{"formula": "Li2GeO3", "sg": "P61", "xc": "DFT-r2SCAN", "largest coupling of a longitudinal thickness vibration [%]": 16.3, "largest longitudinal piezoelectric strain coefficient [pC/N]": 16.7, "largest longitudinal piezoelectric stress coefficient [C/m²]": 1.38, "largest transverse coefficient e31,f of a clamped film [C/m²]": 0.89, "largest longitudinal piezoelectric voltage coefficient [mV m/N]": 159.7, "largest harvesting figure e31,f²/ε [GPa]": 8.5}
{"formula": "LiNbSiAs", "sg": "P4/nmm", "xc": "linear response in PBEsol", "electron-phonon coupling λ": 0.37}
{"formula": "HgPb2Br6", "sg": "P-31m", "xc": "optB86b-vdW", "calculated least direct gap [eV]": 1.04}
{"formula": "Na4Sn4(C2O4)3F6", "sg": "P-1", "xc": "DFT-HSE06", "calculated band gap [eV]": 3.36}
{"formula": "Ba3Ti3O12B2", "sg": "P-62m", "xc": "DFT-r2SCAN", "electronic permittivity": 4.59, "lowest optical vibration at Γ [cm⁻¹]": -158, "highest vibration at Γ, with the longitudinal shift [cm⁻¹]": 1375}
{"formula": "YCuTe2", "sg": "P63mc", "xc": "a calculation of effective masses (r²SCAN on HSE06+D3's structure, without spin-orbit coupling)", "mean hole mass [mₑ]": 0.47, "density-of-states mass of the electrons [mₑ]": 1.64, "electron mass in the lightest direction [mₑ]": 0.47, "electron mass in the heaviest direction [mₑ]": 0.82, "electrons' distance to the next band at their edge [eV]": 0.16, "density-of-states mass of the holes [mₑ]": 0.86}
{"formula": "SnHg3F6", "sg": "Pbca", "case": "non-spin-polarized", "xc": "DFT-r2SCAN", "volume [Å³/atom]": 20.3}
{"formula": "SrTa2O6", "sg": "Pnma", "expt.": "band gap 4.4 eV (powder, diffuse-reflection absorption spectroscopy)", "xc": "GW (G0W0@r²SCAN)", "calculated band gap [eV]": 5.28}
{"formula": "CaP5", "sg": "P21/m", "xc": "DFT-r2SCAN", "density [g/cm³]": 2.61, "energy above competing phases [meV/atom]": 61, "cohesive energy [eV/atom]": 3.62, "states at Fermi level [per eV per atom]": 0.28}
{"formula": "ZnAg2Mg", "sg": "P4/mmm", "xc": "phonons alone in r²SCAN, at 300 K", "mean free path of electrons at 300 K in r2SCAN [nm]": 19.0}
{"formula": "NbAuK2O4", "sg": "Amm2", "xc": "r²SCAN+rVV10", "static permittivity": 49.5}
{"formula": "NaZnBi", "sg": "P4/nmm", "xc": "r²SCAN+rVV10", "net moment [μB/atom]": 0.00}
{"formula": "Bi2SrO6", "sg": "P-31m", "xc": "DFT-r2SCAN", "hole mass in the heaviest direction [mₑ]": 9.53, "holes' distance to the next band at their edge [eV]": 0.42, "electrons' least distance to the next band, among the states near their edge [eV]": 2.16, "holes' least distance to the next band, among the states near their edge [eV]": 0.08, "distance from the electrons' edge to the other spin's [eV]": 0.00, "distance from the holes' edge to the other spin's [eV]": 0.00}
{"formula": "PtLiH3", "sg": "Pm-3m", "xc": "a learned potential, which relaxed it where DFT didn't", "volume, as a learned potential alone relaxes it [Å³ per atom]": 8.45, "formation energy, as a learned potential alone relaxes it [eV per atom]": -0.260, "energy above rivals, as a learned potential alone relaxes it [meV per atom]": 73}
{"formula": "NaNbSe2", "sg": "P63/mmc", "xc": "r²SCAN+rVV10 with independent particles and r²SCAN+rVV10's gap, where absorption reaches 1 per μm", "remark": "by direct transitions alone, 0.61 eV above the indirect gap", "photon energy at which absorption reaches 1 per μm [eV]": 1.31}
{"formula": "Pd5Hg2Pb", "sg": "P4/mmm", "xc": "DFT-r2SCAN", "density [g/cm³]": 13.77, "energy above competing phases [meV/atom]": 15, "cohesive energy [eV/atom]": 3.29, "states at Fermi level [per eV per atom]": 0.20}
{"formula": "AlHgAgSe3", "sg": "C2221", "xc": "r²SCAN+D4", "energy of formation [eV/atom]": -0.56}
{"formula": "V2Os", "sg": "I4/mmm", "xc": "phonons alone in PBEsol, at 300 K", "mean free path of electrons at 300 K [nm]": 10.5}
{"formula": "HfK2Se3", "sg": "C2/c", "xc": "r²SCAN+rVV10", "change of the mean refractive index with pressure [10⁻³ per GPa]": 36.87, "largest stress-optic coefficient [per TPa]": 26.89, "largest acousto-optic figure of merit for longitudinal sound [10⁻¹⁵ s³/kg]": 81.6, "largest Brillouin figure n⁷p²/ρv [10⁻⁹ m² s/kg]": 1149.6}
{"formula": "RhPtSe2I2", "sg": "P2/m", "xc": "DFT-HSE06", "calculated band gap [eV]": 0.63}
{"formula": "AgNa3O2", "sg": "Ibam", "xc": "DFT-r2SCAN", "density [g/cm³]": 4.00, "energy above competing phases [meV/atom]": -32, "cohesive energy [eV/atom]": 3.13}
{"formula": "L12 Ni3Sn", "sg": "Pm-3m", "xc": "DFT-r2SCAN", "Fermi velocity [10⁵ m/s]": 1.55}
{"formula": "Hg5P2Cl4", "sg": "I-4", "xc": "r²SCAN+rVV10", "energy of formation [eV/atom]": -0.50}
{"formula": "alpha-GaTe", "expt.": "density 5.44 g/cm³ (monoclinic)", "xc": "r²SCAN+rVV10", "density [g/cm³]": 5.38, "energy above competing phases [meV/atom]": -87, "cohesive energy [eV/atom]": 3.18}